Calculated properties

According to DFT-PBEsol, ordered AlSb0.75P0.25 in P-43m, no. 215 has a volume of 26.7 Å3/atom. According to bond-order (force field), ordered Zn0.5Cd0.5Te in P-4m2, no. 115 has a volume of 30.6 Å3/atom. At the AM05 level, ordered Ba0.5Sr0.5Zr0.5Ti0.5O3 in Pm, no. 6 shows a volume of 13.3 Å3/atom. According to PET-OMat-S (machine-learned potential), MnSbS2Br in C2/m, no. 12 has a volume of 23.7 Å3/atom. In the lab, it shows a volume of 23.38 Å³/atom (diffraction).